Calculated properties

| Compound | Space group | System | Method | Remark | Result | measured |
|---|---|---|---|---|---|---|
| IrPt5Ni3 | P31m | - | TASK | - | density of states within about 0.2 eV of the Fermi level 0.814 states/eV per atom; spin polarisation near the Fermi level -48.24 %; largest spin moment on one atom 1.094 μB | - |
| TiCu2Si | F-43m, #216 | - | SevenNet-0 (machine-learned potential) | - | lowest optical phonon at the zone centre (negative if imaginary) 134.1 cm⁻¹ | - |
| B2 cobalt monosilicide | - | - | r²SCAN | - | largest spin moment on one atom 0.970 μB | - |
| NaHf2N3 | P-3m1, #164 | - | DSH | - | calculated smallest direct gap 4.033 eV | - |
| NaAg2TiF7 | Cm | - | GGA-PBEsol | doubtful: the cell and its end members may not have kept one structure | energy of mixing from Ag3TiF7 and Na3TiF7 in the R3m structure 4.589 meV/atom | - |
| Ca6Se3O2 | C2/m | -1% biaxial strain in the (001) plane | PET-MAD-S 1.6 (machine-learned potential) | without LO-TO splitting | top optical phonon 313 cm⁻¹ | - |
| LaTaO4 (lanthanum orthotantalate) | I41/a, #88 | +3.6% biaxial strain parallel to (001), zero out-of-plane strain | GGA-PBEsol | without LO-TO splitting | top optical phonon 788 cm⁻¹ | unstrained LaTaO4 (P21/c): highest zone-centre phonon 832 cm⁻¹ (polycrystal, 97.5% dense, infrared reflectivity fit) |
| CsKLi2ZrSe4 | P2, #3 | - | r²SCAN | - | mean distance from Cs to its 16 nearest neighbours 4.027 Å; mean distance from K to its 16 nearest neighbours 3.990 Å | - |